Computed values

When V₃HfO₈ (Pmmm) (under biaxial strain of +1.5% in the (001) plane) is calculated with MACE-MPA-0 (machine-learned potential), the volume is 11.3 Å3/atom.
When Al3PAs2 (I-4m2) is calculated with PET-OMAD-S (machine-learned potential), the single-crystal elastic constant C44 is 49.10 GPa, the Poisson's ratio from the Hill-averaged bulk and shear moduli is 0.279, the Vickers hardness H_V from an empirical formula is 5.656 GPa, the longitudinal sound speed in the polycrystalline material is 6.093 km/s, the polycrystalline transverse sound velocity is 3.376 km/s and the elastic-constant Debye temperature T_D is 399.3 K.
When Cd₂PbSSe₂ (P3̄m1) is calculated with DFT (PBE) (remark: doubtful: the gap is so narrow that the bands may be inverted), the directionally averaged hole effective mass (harmonic mean) is 0.489 m0.
We ran PET-OMAD-S (machine-learned potential) on an isolated sheet of ordered Hf₀.₅Zr₀.₅Se₃ (ε_biax = +1% in plane) and found that its E_strain is 1.491 meV atom⁻¹ and its mean in-plane stress (σ_xx + σ_yy)/2 (negative in compression) is 0.948 N/m.
Experiment gives unstrained FeNi (alloy, Fm-3m) a saturation moment per atom of 1.64 μB (magnetic induction). We ran DFT (PBEsol) on FeNi (Pmmn) (under biaxial strain of -2% in the (001) plane) and found that its net spin moment is 1.54 μB/atom.
We ran PW91 on Ta3Co8Al (R3m) (at 10 GPa) and found that its average DOS within approximately ±0.4 eV of the Fermi level is 1.296 states/eV per atom.
We ran DFT (PBE) on ordered In₀.₂₅Sc₀.₃₇₅Al₀.₃₇₅N (Cm) and found that its mass density is 4.322 g/cc, its mean NN distance is 1.989 Å, its unit-cell parameter a is 22.34 Å, its unit-cell parameter b is 3.382 Å, its length of lattice vector c is 5.872 Å and its conventional unit-cell parameter β is 105.1 degrees.
We ran DFT (r2SCAN) on ordered Si₀.₅Ge₀.₂₅Sn₀.₂₅ (R3m) and found that its calculated bandgap is 0.16 eV.
When ordered TiSe₀.₅S₀.₅ (Imm2) is calculated with GFN1-xTB (tight binding), the volume is 16.7 Å3/atom.
We ran DFT (PBEsol) on ScCsRb₂F₆ (I4/m) (under biaxial strain of +2.4% in the (110) plane) and found that its calculated bandgap is 5.89 eV.
When FeB-type PtY (+2.4% [001] uniaxial strain, lateral dimensions fixed) is calculated with DFT (r2SCAN), the calculated bandgap is 0.00 eV.
We ran DFT (PBE) on SmAuGa3 (I-4m2) and found that its net spin moment is 1.16 μB/atom.
We ran DFT (LDA) on thiospinel Ni₂FeS₄ ((111) biaxial strain, ε_∥ = +1.5%, ε_⊥ = 0) and found that its calculated bandgap is 0.00 eV.
When ordered Ge₀.₇₅Si₀.₂₅ (Cm) (under biaxial strain of -3% in the (001) plane) is calculated with mBJ, the calculated lowest direct bandgap is 0.814 eV.
We ran SCAN on Ga₂Ti₂Ca (P4/nmm) (at the lattice parameters of CaTi₂Pb₂) and found that its highest spin moment of any atom is 1.299 μ_B.
When La3InC (Pm-3m) is calculated with PET-OMat-S (machine-learned potential), the E_form is -0.36 eV atom⁻¹.
We ran PBE+D3(BJ) on InNbS2Se2 (Pm) (+1.5% uniaxial strain along [001]) and found that its unit-cell parameter a is 5.780 Å, its unit-cell parameter b is 3.579 Å, its length of lattice vector c is 6.753 Å, its mass density is 5.112 g/cc, its mean NN distance is 2.523 Å and its shortest Se nearest-neighbour distance is 2.644 Å.
When ordered Mg₀.₇₅Hg₀.₂₅Se₀.₂₅Te₀.₇₅ (R3m) is calculated with DFT (PBEsol), the mass density is 4.784 g/cc, the mean NN distance is 2.730 Å, the unit-cell parameter a is 4.491 Å, the length of lattice vector c is 43.84 Å and the ⟨d_NN⟩ (Mg site, 4-fold coordination) is 2.747 Å.
We ran DFT (PBEsol) on Ga5InN6 (R3) (remark: without LO-TO splitting) and found that its highest Γ-point phonon frequency is 675 cm⁻¹.
We ran PET-OMat-S (machine-learned potential) on FeGeSi (Cmmm) (-1% biaxial strain in the (001) plane) and found that its E_strain is 2.916 meV atom⁻¹ and its half-trace of the in-plane stress tensor (compression negative) is -3.432 GPa.
We ran BLYP on MoV₂NbS₆ (R3) (remark: doubtful: it relaxed to a cell whose proportions differ from the given one's by over 8%) and found that its volume is 18.6 Å3/atom.
We ran DFT (PBEsol) on Ga₂CuAgSe₄ (I4̄) and found that its E_form is -0.43 eV atom⁻¹.
We ran DFT (PBE) on Cr3MnSe4 (P2/m) (+3.6% uniaxial strain along [100]) and found that its calculated bandgap is 0.00 eV.
When NiSiH₆ (P4/mmm) is calculated with rev-vdW-DF2, the calculated bandgap is 0.00 eV.
When Co2InSb (P21) is calculated with DFT (PBEsol), the volume is 15.1 Å3/atom.
We ran DFT (r2SCAN) on cadmium (Cd) (Fm3̄m) (remark: doubtful) and found that its average v_F is 15.04 10⁵ m/s and its energy with respect to the hexagonal close-packed structure is 28.41 meV atom⁻¹.
In experiments on InP (P63mc), the band gap is 1.42 eV (nanostructure, 300 K, photoluminescence). When wurtzite indium phosphide (P6₃mc) (+2.4% axial strain in the [0001] direction) is calculated with GW (G0W0@LDA), the calculated lowest direct bandgap is 1.074 eV.
We ran GFN1-xTB (tight binding) on hcp palladium ((101̄0) biaxial strain, ε_∥ = +2%, ε_⊥ = 0) (remark: without LO-TO splitting) and found that its highest Γ-point phonon frequency is 161 cm⁻¹.
We ran DFT (PBEsol) on Sn₂Sc₂O₇ (Fd3̄m) (at 6 GPa) and found that its volume is 11.3 Å3/atom.
We ran DFT (PBE) on PdFeZrSi₂ (I4̄m2) and found that its volume is 14.8 Å3/atom.
When Ga₃GdB₃ (R3m) is calculated with DFT (PBEsol), the E_form is 0.16 eV atom⁻¹.
When WNb (Cmmm) is calculated with SCAN, the calculated bandgap is 0.00 eV.